Calculated properties

WZ gallium monoarsenide / PBEsol+D3(BJ) / electron effective mass: 0.04 m₀ [measured: GaAs (phase not stated): electron mass = 0.067 m_e (zone centre)]
trigonal Ga4Al4TeSe7 [P3m1, trigonal], +1.5% biaxial strain in the (0001) plane, other dimensions held / r2SCAN+D3(BJ) / electron effective mass: 0.56 m₀
tetragonal BaLaTi2N5 [P4/mmm, tetragonal], on the lattice of BaLaTi2O5 / DFT-PBEsol / electronic density of states near the Fermi level (within about 0.2 eV): 0.597 states/eV per atom / Hill shear modulus: 84.02 GPa / polycrystalline Young's modulus (Hill): 219.8 GPa / second-order elastic constant C11: 324.9 GPa / second-order elastic constant C12: 150.8 GPa / second-order elastic constant C13: 130.9 GPa
tetragonal Mg2CuInS4 [I-42m, tetragonal] / PBE0 / computed band-gap energy: 3.16 eV
tetragonal Hf4ZrAg5 [P4/mmm, tetragonal] / r2SCAN+SOC / formation energy: 0.09 eV per atom
monoclinic KRuO3 [P21/c, monoclinic], +1% biaxial strain in the (001) plane, other dimensions held / optPBE-vdW / computed band-gap energy: 0.23 eV
trigonal Hf2Zr2CN3 [P3m1, trigonal], at 4.5 GPa / DFT-PBEsol / computed band-gap energy: 0.00 eV
rhombohedral AlB4NP4 [R3m, rhombohedral], at 5 GPa / DFT-HSE06 / average volume per atom: 11.5 A^3/atom
LuPo [R-3m] / DFT-r2SCAN / electronic density of states near the Fermi level (within about 0.4 eV): 0.575 states/eV per atom / maximum zone-centre vibrational frequency of the computational cell: 119.6 cm⁻¹
tetragonal MgMnSe2 [P-4m2, tetragonal], -1% biaxial strain in the (001) plane / AM05 / net magnetic moment μ: 1.25 μB/atom
rhombohedral Zr2GaB [R-3m, rhombohedral] / SevenNet-l3i5 (machine-learned potential) / Hill shear modulus: 38.43 GPa / polycrystalline Young's modulus (Hill): 102.8 GPa / second-order elastic constant C11: 154.8 GPa / second-order elastic constant C12: 67.56 GPa / second-order elastic constant C13: 93.24 GPa / second-order elastic constant C33: 135.6 GPa
orthorhombic Sb2SeO6 [Ccce, orthorhombic] / TASK / median optical transition energy: 7.093 eV
rhombohedral YGaCO [R-3m, rhombohedral], on the lattice of YAlCO / DFT-HSE06 / computed band-gap energy: 1.61 eV
Li2Ta2SeTe3 [P3m1], at 1 GPa / DFT-r2SCAN / directionally averaged hole effective mass (harmonic mean): 0.723 m₀
trigonal TiPt2S2Se4 [P-3m1, trigonal] / rev-vdW-DF2 / computed band-gap energy: 0.00 eV
CTe2 [Pbcn] / DFT-r2SCAN / computed band-gap energy: 1.20 eV
orthorhombic Fe3Al2Si4 [Cmcm, orthorhombic] / DFT-PBEsol / average volume per atom: 12.2 A^3/atom [measured: volume = 12.81 Å³/atom (293 K, diffraction)]
tetragonal magnesium indium telluride [I422, tetragonal], at 4 GPa / DFT-HSE06 / computed band-gap energy: 0.00 eV
trigonal diindium selenide [P-3m1, trigonal] / DFT-HSE06 (remark: doubtful) / Fermi-surface average of v_F: 9.231 10⁵ m/s
BAl2N2As [P3m1] / PET-OMAD-S (machine-learned potential) / formation energy: -0.88 eV per atom
tetragonal YRh2P2 [P4/nmm, tetragonal], -2% uniaxial strain along [001] / DFT (LDA) / electronic density of states near the Fermi level (within about 0.2 eV): 0.549 states/eV per atom
tetragonal ScRuZn5 [P4/mmm, tetragonal], on the lattice of ScRuAl5 / DFT-HSE06 / electronic density of states near the Fermi level (within about 0.2 eV): 0.510 states/eV per atom / second-order elastic constant C11: 113.5 GPa / second-order elastic constant C12: 51.62 GPa / second-order elastic constant C13: 92.85 GPa / second-order elastic constant C33: 87.02 GPa / second-order elastic constant C44: 56.99 GPa
Pt2Pd3Ni3 [Pmmm], on the lattice of Fe2Pd3Ni3 / vdW-DF-cx / electronic density of states near the Fermi level (within about 0.2 eV): 1.524 states/eV per atom / spin polarization around the Fermi energy: -43.40 % / max. atomic spin moment m_s: 0.665 μB
tetragonal CuFeBi [P4/nmm, tetragonal] / DFT-HSE06 / electronic density of states near the Fermi level (within about 0.2 eV): 0.255 states/eV per atom / spin polarization around the Fermi energy: 3.27 % / max. atomic spin moment m_s: 3.089 μB
B20 CoGe [P213], -0.75% biaxial strain in the (111) plane / rVV10 / computed band-gap energy: 0.00 eV [measured: unstrained CoGe (P213): band gap = 0 eV (metallic, no gap)]
tetragonal Cs2PtCl4IBr [I4mm, tetragonal] / BEEF-vdW / directionally averaged hole effective mass (harmonic mean): 1.320 m₀
hexagonal Hf3Zr3VBi2 [P-62m, hexagonal] / PET-OMat-S (machine-learned potential) (remark: without LO-TO splitting) / ω_max(Γ): 281 cm⁻¹
orthorhombic TaV2 [Cmmm, orthorhombic], +0.8% uniaxial strain along [100] / DFT-PBEsol / average volume per atom: 14.6 A^3/atom [measured: unstrained TaV2 (Fd-3m): volume = 15.29 Å³/atom (diffraction)]
CoNiSi [P63/mmc] / DFT-r2SCAN / density: 7.678 g cm⁻³ / nearest-neighbor distance averaged over all atoms: 2.300 Å / lattice constant a: 3.864 Å / unit cell dimension c: 4.875 Å / Ni-site bond length averaged over the 14 nearest neighbours: 2.527 Å
orthorhombic MgGa2SnN4 [Pmm2, orthorhombic] / DFT-PBEsol / minimum optical phonon frequency ω_min at the Γ point (imaginary modes negative): 127.1 cm⁻¹
PtCo4Pd [P3m1] / DFT-r2SCAN / net magnetic moment μ: 1.35 μB/atom
trigonal GaScN2 [P-3m1, trigonal] / HSE06+D3 / density: 4.920 g cm⁻³ / nearest-neighbor distance averaged over all atoms: 2.062 Å / lattice constant a: 3.572 Å / unit cell dimension c: 8.715 Å / Sc-site bond length averaged over the 5 nearest neighbours: 2.131 Å